compound  space group  case  functional  calculated band-gap energy [eV]  measured
half-Heusler SnPtTi  -  -  GW (G0W0 from PBE)  1.0  -
In3Ga5N8  Pm  +1.5% biaxial strain in the (001) plane  DFT-PBEsol  0.7  -
BiSbSTe2  -  freestanding sheet  HSEsol  1.1  -
TaNbO4  P21/c  -1.5% uniaxial strain along [100]  DFT-PBE  0.0  -
GaZnYO4  #160  biaxially strained by +1.6% in the (10-10) plane  DFT-HSE06  4.0  -
NaI  P63/mmc  -  PBE+D3(BJ)  3.6  NaI (phase not stated): band gap 5.9 eV (Tl-activated, approximate)
AlB5N3P3  #38  at a pressure of 3 GPa  GFN1-xTB (tight binding)  0.0  -
SnSrNa2O4  #187  uniaxial strain ε = -0.8% along [0001]  GW (G0W0 from PBE)  1.8  -
AlGa2As2Sb  #44  uniaxial [100] strain of -2.25%, laterally clamped  DFT-r2SCAN  0.8  -
ZrS2  #164  biaxially strained by -1.5% in the (0001) plane  GW (G0W0 from PBE)  1.4  unstrained ZrS2 (1T, P-3m1): band gap 1.7 eV
GeSi11C2  #160  biaxially strained by +2.4% in the (0001) plane  GFN1-xTB (tight binding)  0.0  -
MgAl2O4  R3m  -1.5% biaxial strain in the (0001) plane, other dimensions held  HSE06@PBE  6.4  -
In4Au  #12  +2% biaxial strain parallel to (100), zero out-of-plane strain  DFT-PBEsol  0.0  -
AlInN2  #156  -  HSEsol  2.1  Al0.5In0.5N (alloy, wurtzite, P63mc): optical gap 2.56 eV (film, sputtered on sapphire, degenerate n-type 10^20-10^21 cm-3, Burstein-Moss shifted)
AlInPAs  #156  +1% biaxial strain parallel to (0001), zero out-of-plane strain  LDA (VWN)  0.9  -
MgS2  #166  initially R-3m  PBE0  2.8  -